Calculated properties

Crystal & Symmetry & System & Theory & Remark & Result & experiment \\
\hline
Cu3NiAl6 intermetallic & Amm2, orthorhombic & - & GGA-PBEsol & - & volume 13.5 Å³ per atom & - \\
ordered Cd0.875Mg0.125Se0.125Te0.875 & R3m, rhombohedral & - & HSE & - & calculated band gap 1.36 eV & - \\
Al4HgAs4Se & R3m, rhombohedral & on the lattice of HgGa4As4Se & r²SCAN & - & calculated band gap 1.50 eV & - \\
AgCu7 & P-6m2 & - & revTPSS & - & density of states within about 0.2 eV of the Fermi level 0.316 states/eV per atom & - \\
ordered Sn0.5Ge0.5Se0.25Te0.75 & Cm, monoclinic & +4.5% shear strain between [010] and [001] & PBEsol+SOC & doubtful: the gap is so narrow that the bands may be crossed or inverted & calculated smallest direct gap 0.332 eV & - \\
zinc-blende SiGe & F-43m & - & PET-OMat-S (machine-learned potential) & - & volume 22.0 Å³ per atom & - \\
Al8C2S7O & Cm, monoclinic & - & DD-RSH-CAM & - & calculated band gap 3.54 eV & - \\
titanium vanadium aluminum nitride (Ti3VAl2N2) & P-3m1, trigonal & - & GGA-PBEsol & - & density of states within about 0.4 eV of the Fermi level 0.481 states/eV per atom & - \\
bismuth aluminum hydride (BiAlH6) & Fm-3m, cubic & - & HSE & - & calculated band gap 0.00 eV & - \\
Pb2BO3Br & P321 & - & MACE-MPA-0 (machine-learned potential) & - & lowest optical phonon at the zone centre (negative if imaginary) 54.66 cm⁻¹ & - \\
WMoIr2Ni4 & Amm2 & - & r²SCAN & - & density of states within about 0.2 eV of the Fermi level 0.792 states/eV per atom; shear modulus (Hill average) 114.7 GPa; Young's modulus (Hill average) 304.4 GPa; Poisson's ratio (Hill average) 0.327; longitudinal speed of sound in a polycrystal 5.513 km/s; transverse speed of sound in a polycrystal 2.795 km/s & - \\
MnIr2Al4 & R-3m & - & GGA-PBEsol & - & elastic constant C13 93.51 GPa; elastic constant C33 286.2 GPa; elastic constant C44 67.71 GPa; largest spin moment on one atom 3.046 μB; Poisson's ratio (Hill average) 0.301; longitudinal speed of sound in a polycrystal 5.575 km/s & - \\
Fe9Al8In4 intermetallic & P1, triclinic & +0.75% biaxial strain in the (100) plane & GGA-PBEsol & - & volume 14.4 Å³ per atom & - \\
C10H8Cl2CuI2N2 & P-1, triclinic & +1.5% uniaxial strain along [100] & rVV10 & - & volume 13.5 Å³ per atom & unstrained C10H8Cl2CuI2N2 (P-1): volume = 13.66 Å³/atom (120 K, diffraction) \\
Sr2ScTaO6 & P4/mmm & - & r²SCAN & - & calculated smallest direct gap 1.854 eV & - \\
CaF2-type cobalt disilicide & - & - & GGA-PBEsol & - & calculated band gap 0.00 eV & - \\